Computed values

Crystal  Symmetry  System  Method  Remark  Average volume per atom [Å³/atom]  lab value
intermetallic Ag2Cu2Al  Imm2  -1% uniaxial strain along [100]  r2SCAN  -  14.4  -
Hg3ZnS2Te2  P3m1  +1.2% biaxial strain in the (0001) plane  OFR2  -  28.8  -
alpha-cristobalite germanium dioxide  P4_12_12  +0.8% biaxial strain in the (100) plane  PBEsol  -  15.1  unstrained GeO2 (P42/mnm): volume = 9.26 Å³/atom (diffraction)
InAl6Sb7  R3  -  LDA  -  29.1  -
C14H14Br2N2OZn  P-1  -  r2SCAN+D3(BJ)  doubtful: the cell isn't fully relaxed  11.2  -
Ba2CuFeO3S  P4/nmm  -  r2SCAN  -  16.6  -
intermetallic Ta4Al23  P6_3/mmc  -  HSE12s  -  17.2  -
ordered Sn0.5Si0.5N  P-6m2  -  LDA  -  14.0  -